DFT (PBE) gives Ag2GeS3 [Cmc21] a volume of 23 Å³ per atom. In experiments on Ag2GeS3 (Cmc21), the volume is 22.06 Å³/atom (diffraction).
DFT (PBE) predicts that ordered Mg0.5Zn0.5O [#8] has a volume of 12 Å³ per atom.
DFT-LDA predicts that tin monosulfide [#62] has a volume of 23 Å³ per atom. In the lab, it shows a volume of 24.31 Å³/atom (diffraction).
DFT (PBE) gives chalcopyrite ZnGeAs2 [I-42d] a volume of 23 Å³ per atom. In the lab, ZnGeAs2 (I-42d) shows a volume of 22.40 Å³/atom (diffraction).
DFT (PBE) gives ordered Zr0.5Ti0.5Si [#31] a volume of 16 Å³ per atom.
PET-OMat-S (machine-learned potential) gives In2B2N2AsP [#6] a volume of 15 Å³ per atom.
PET-OMat-S (machine-learned potential) predicts that CoNiAs2 [#58] has a volume of 14 Å³ per atom.
PET-OMAD-S (machine-learned potential) gives ordered Mg0.2Zn0.8Te [#160] a volume of 29 Å³ per atom.
DFT (PBE) gives CaGaSi3 [#42] a volume of 19 Å³ per atom.
SevenNet-l3i5 (machine-learned potential) gives ordered Ga0.5Al0.5InO3 [#146] a volume of 11 Å³ per atom.
SevenNet-0 (machine-learned potential) gives Hf2TiGeO8 [#3] a volume of 13 Å³ per atom.
PET-OMAD-S (machine-learned potential) gives Sr6CaLa7 [#6] a volume of 41 Å³ per atom.
PET-OMAD-S (machine-learned potential) gives trigonal dititanium carbide [#166] a volume of 13 Å³ per atom.
DFT (PBEsol) gives Ba2ZrPbO6 [#123] a volume of 15 Å³ per atom.
PET-OMat-S (machine-learned potential) gives ordered Ga0.5Al0.25In0.25As0.25Sb0.75 [#8] a volume of 30 Å³ per atom.
DFT (PBEsol) predicts that CoPtAgAl [#216] has a volume of 14 Å³ per atom.
r2SCAN meta-GGA predicts that half-Heusler lithium zinc arsenide has a volume of 17 Å³ per atom.
DFT (PBEsol) predicts that HfTi2Nb3C6 [C2/m] has a volume of 11 Å³ per atom.
DFT (PBE) predicts that La2YLuO6 [P3m1] has a volume of 15 Å³ per atom.
PET-OMAD-S (machine-learned potential) predicts that alpha-Sn [Fd-3m] has a volume of 35 Å³ per atom. Measurements on Sn (Fd-3m) find a volume of 34.19 Å³/atom (diffraction).
PET-OMat-S (machine-learned potential) gives Ti3NbAl2C2 [#156] a volume of 14 Å³ per atom.
PET-MAD-S 1.6 (machine-learned potential) gives HfGe2Si3N8 [#8] a volume of 10 Å³ per atom.
DFT (PBEsol) gives CdGePAs [R3m] a volume of 24 Å³ per atom.
DFT (PBE) predicts that ordered MgSi0.5Ge0.5O3 [#8] has a volume of 10 Å³ per atom.
DFT (PBE) predicts that CuAu-ordered Ga2SbAs [P-4m2] has a volume of 27 Å³ per atom.
MACE-MPA-0 (machine-learned potential) gives Hf3Co3Ge2Si [#174] a volume of 15 Å³ per atom.
DFT (PBEsol) gives GeSi2N4 [#9] a volume of 10 Å³ per atom.
BLYP predicts that Sc3Pb [#139] has a volume of 25 Å³ per atom.
r²SCAN+D3(BJ) gives BiSb3Se6 [#8] a volume of 28 Å³ per atom.
r2SCAN meta-GGA predicts that ScZrGa2Ge2 [#38] has a volume of 18 Å³ per atom.
r2SCAN meta-GGA predicts that fcc calcium [#225] has a volume of 43 Å³ per atom. Experimentally, it has a volume of 43.63 Å³/atom (299 K, diffraction).
rigid-ion Morse (force field) predicts that Ba2TiSnO6 [#99] (remark: doubtful) has a volume of 13 Å³ per atom.